First-principles data

| Formula | Symmetry | Case | Functional | Remark | Result | experimental value |
|---|---|---|---|---|---|---|
| ZrCl4 | P2/c | - | optB88-vdW | - | calculated E_g (direct) 3.307 eV | - |
| InLuN2 | P3m1 | - | DFT (LDA) | - | D_calc 8.574 g/cm3; average nearest-neighbor distance ⟨d_NN⟩ 2.153 angstrom; cell length a 3.617 angstrom; c 5.433 angstrom; average distance from the Lu site to its 4 nearest neighbors 2.162 angstrom | - |
| Co2Fe2Pt | I4mm | at the lattice parameters of Fe2Co2Ni | DFT (LDA) | - | average nearest-neighbor distance ⟨d_NN⟩ 2.326 angstrom; average distance from the Pt site to its 12 nearest neighbors 2.488 angstrom | - |
| Al2Au2Th | P4/nmm | under biaxial strain of +1.5% in the (110) plane | PET-OMat-S (machine-learned potential) | - | minimum optical phonon frequency ω_min at the Γ point (imaginary modes negative) 51.37 1/cm | - |
| stishovite (SiO2) | P42/mnm | - | BKS (force field) | - | mean atomic volume 8 Å³/atom | volume 7.77 Å³/atom (diffraction) |
| NZr | Fm-3m | at the lattice parameters of TiN | DFT-PBEsol | - | C44 130.9 GPa | - |
| As4Mg3Ni3 | P-43m | - | AM05 | - | ΔH_f -0.3 eV per atom | - |
| LaYAl2O6 | R32 | - | DFT-PBE | - | calculated E_g (direct) 4.498 eV | - |
| TiTaRu2 | P4/mmm | - | AM05 | without LO-TO splitting | highest-frequency Γ mode without LO–TO splitting 279 1/cm | - |
| Al8As3P2Sb3 | P3m1 | +2.4% strain applied along the [0001] axis | DFT-PBE | - | ΔE vs. the undeformed cell 5.248 meV/atom; longitudinal stress in uniaxial tension (+) or compression (−) 2.808 GPa | - |
| Cl6Cs2PbSn | P4/m | -3% strain along [110], no Poisson relaxation | HSE06@PBE | - | calculated E_g (direct) 1.850 eV | - |
| HfO9Sr3Zr2 | P4/mmm | +2% strain along [001], no Poisson relaxation | HSE06@PBE | - | calculated band-gap energy 5.2 eV | - |
| MnS2 | Pnnm | - | DFT-PBE | - | maximum site-projected spin moment 1.294 Bohr magnetons | MnS2 (pyrite, Pa-3): ordered moment 5 μB (for Mn) |
| AsGaInSb | P3m1 | - | SevenNet-l3i5 (machine-learned potential) | - | bulk elastic modulus 42 GPa | - |
| Ba3Mn4O12Pb | P-3m1 | - | DFT-PBE | not the ground state | mean atomic volume 13 Å³/atom | - |
| MoTaW | Fmm2 | +1.5% strain applied along the [100] axis | DFT-PBE | - | mean atomic volume 17 Å³/atom | - |
| Hf2GeSiO8 | I-4 | - | WC | - | directional harmonic mean hole mass ⟨1/m_h*⟩⁻¹ 1.473 m0 | - |
| BeHgTe4Zn2 | C2 | - | DFT-PBEsol | - | m_e* 0.09 m0 | - |
| GeSi5 | P2/m | - | hybrid DFT (HSE06) | - | calculated E_g (direct) 1.281 eV | - |
| Pt3Fe | Cmmm | +1.5% biaxial strain in the (001) plane | DFT-PBEsol | - | mean density of states in a window of roughly ±0.2 eV centred on E_F 1.021 states/eV per atom; spin polarization near E_F -33.87 %; maximum site-projected spin moment 3.113 Bohr magnetons; ΔE vs. the undeformed cell 8.806 meV/atom; average in-plane normal stress (+ tensile, − compressive) 6.585 GPa | unstrained Pt3Fe (Cu3Au type, Pm-3m): ordered moment 3.3 μB (for Fe, 0 K, saturation moment) |
| H3La | Fm-3m | - | revPBE | without LO-TO splitting | highest-frequency Γ mode without LO–TO splitting 934 1/cm | - |
| Al5Ga3Sr2 | P2 | -2.4% strain applied along the [001] axis | DFT-PBEsol | - | cell length a 6.200 angstrom; b-axis lattice constant 6.277 angstrom; c 6.155 angstrom; D_calc 4.080 g/cm3; average nearest-neighbor distance ⟨d_NN⟩ 2.723 angstrom; minimum first-shell distance around Ga 2.495 angstrom | - |
| Co3F8Li4O | Cm | under biaxial strain of +2% in the (100) plane | DFT-PBEsol | - | net magnetization 0.6 μB/atom | - |
| BrClCuNa | R3m | - | DFT-PBE | - | cell length a 4.051 angstrom; c 19.09 angstrom | - |
| LiNaNb2S6 | R32 | - | DFT (r2SCAN) | doubtful: it includes the strain energy of another functional's geometry | ΔH_f -1.0 eV per atom | - |
| AsMn2 | P4/nmm | (110)-layered antiferromagnetic order | DFT (LDA) | doubtful: it includes the strain energy of another functional's geometry | energy relative to the FM-initialized state -80.96 meV per Mn atom | - |
| L12 Pd3Fe | Pm-3m | - | PW91 | - | calculated band-gap energy 0.0 eV | band gap 0 eV (a metal, no gap) |
| L12 Ir3Nb | - | at the lattice parameters of ZrIr3 | MACE-MPA-0 (machine-learned potential) | - | G_VRH 175.1 GPa; VRH Young's modulus 434.1 GPa; C11 486.6 GPa; C12 173.2 GPa; C44 188.6 GPa; Voigt-Reuss-Hill Poisson ratio ν_VRH 0.239 | - |
| WMoS4 | P-6m2 | -2.4% biaxial strain in the (0001) plane | PBE+D3(BJ) | - | cell length a 3.075 angstrom; c 12.20 angstrom; D_calc 6.781 g/cm3; average nearest-neighbor distance ⟨d_NN⟩ 2.388 angstrom; minimum first-shell distance around S 2.384 angstrom; first-shell S bond distance (max.) 2.393 angstrom | - |
| NbS6Ti2 | P-3m1 | 3 GPa | rev-vdW-DF2 | - | mean density of states in a window of roughly ±0.2 eV centred on E_F 0.366 states/eV per atom | - |
| AlGa2N6Sc3 | Cm | under biaxial strain of -0.8% in the (100) plane | DFT-PBE | without LO-TO splitting | highest-frequency Γ mode without LO–TO splitting 733 1/cm | - |
| MgNiFe4O8 | R3m | - | DFT-PBE | doubtful | net magnetization 0.8 μB/atom | MgNiFe4O8 (alloy, Fd-3m): saturation moment per atom 0.2132 μB (nanostructure, 5 K, SQUID saturation magnetization) |